## monoclinic WO₃ (space group P2₁/c), -1% uniaxial strain parallel to [010]
LDA results
calculated band gap: 1.25 eV
experimental value: unstrained WO3 (P21/c): band gap 2.62 eV

## Al₂Ru (space group I4/mmm), under uniaxial strain of +2% in the [100] direction, other dimensions fixed
PBE results
calculated band gap: 0.00 eV
experimental value: unstrained Al2Ru (Fddd): band gap 0.3 eV (polycrystal, 95% dense, Arrhenius fit of resistivity above 500 K)

## Co₂Fe (space group C2/m), -0.75% uniaxial strain parallel to [001]
PBEsol results
calculated band gap: 0.00 eV

## PbS, isolated sheet
HSE06@PBE results
calculated band gap: 2.18 eV

## CoPtNi2Si4 (space group Pm)
optB88-vdW results
calculated band gap: 0.00 eV

## Sr₄As₂O (space group I4/mmm), fixed Ba₄As₂O cell
HSE06 results
calculated band gap: 1.44 eV

## NiO₂ (space group Fd-3m), (001) plane strained biaxially by -2%
LDA results
remark: doubtful: the k-points may have missed a band edge, or a crossing of bands
calculated band gap: 1.01 eV

## BaSrIrO4 (space group I4mm), -2% biaxial strain in the (001) plane
PBE results
calculated band gap: 0.00 eV

## YCl, isolated sheet
PBEsol+SOC results
calculated band gap: 0.00 eV

## Hg2SSe (space group P3m1), +1% uniaxial strain along [0001]
PBE0 results
calculated band gap: 0.52 eV

## Pb₃MgO₄ (space group I4mm), (001) plane strained biaxially by +2.25%
PBE results
calculated band gap: 2.03 eV

## defect chalcopyrite Ga₂HgS₄ (space group I-4), (001) plane strained biaxially by +0.5%
HSE06@PBE results
calculated band gap: 2.67 eV
experimental value: unstrained Ga2HgS4 (I-4): band gap 2.84 eV (300 K, same data interpreted as direct gap, unpolarized, optical measurements)

## TlBr, isolated sheet
revPBE results
calculated band gap: 3.14 eV

## GaNi₂Sb (space group Pmn2₁), (001) plane strained biaxially by +3.6%
PBE results
calculated band gap: 0.00 eV

## Pb₄SeTe₃ (space group R-3m), +1.5% uniaxial strain parallel to [11-20]
PBE results
calculated band gap: 0.62 eV

## Mo2S3 (space group P21/m)
GFN1-xTB (tight binding) results
remark: doubtful: it relaxed to a cell whose proportions differ from the given one's by over 8%
calculated band gap: 0.00 eV

## Cd₄S₂TeSe (space group P4mm)
PBE results
calculated band gap: 0.00 eV

## Sn₂GeSi₄ (space group R3m), (0001) plane strained biaxially by +1%
PBE results
calculated band gap: 0.00 eV

## NaCuO (space group Cmme), on the lattice of AgCuO
r2SCAN results
calculated band gap: 1.66 eV

## NbTaYLaO₈ (space group P2)
HSE06@PBE results
calculated band gap: 5.49 eV

## scheelite-type HfSiO₄
HSE06@PBE results
calculated band gap: 6.86 eV
experimental value: HfSiO4 (amorphous): band gap 6.0 eV

## NiO8Cl2, sheet
HSE06 results
calculated band gap: 5.51 eV

## TaW2CuAl7 (space group Cm)
PBE results
calculated band gap: 0.00 eV

## Ta₂ScYO₈ (space group P2), +0.75% uniaxial strain parallel to [100]
LDA results
calculated band gap: 3.94 eV

## GaInTe₂ (space group I222), +0.75% uniaxial strain parallel to [100]
vdW-DF-cx results
remark: doubtful: differences from other cells or methods may come from unequal k-meshes, smearings or other settings
calculated band gap: 0.00 eV

## MnNiCl2Br2 (space group C2/m)
r2SCAN0 results
calculated band gap: 4.47 eV

## Ga₂NP (space group Pm)
LAK results
calculated band gap: 0.00 eV

## Ag₆AsPS₆ (space group R3), under uniaxial strain of +2.4% in the [0001] direction, other dimensions fixed
PBEsol results
calculated band gap: 1.01 eV

## GaScSb₂ (space group C222₁)
PBEsol results
calculated band gap: 0.00 eV

## HgZnSeTe (space group R3m)
WC results
calculated band gap: 0.00 eV

## InAlNSb (space group P3m1), +4.5% shear strain between [11-20] and [1-100]
PBEsol results
calculated band gap: 0.00 eV

## TiHfO₄ (space group I-4m2), at 10 GPa
PBEsol results
calculated band gap: 2.23 eV
experimental value: TiHfO4 (orthorhombic, Pbcn): optical gap 3.42 eV (nanostructure, nanocrystalline sputtered film, allowed indirect transition, optical transmission)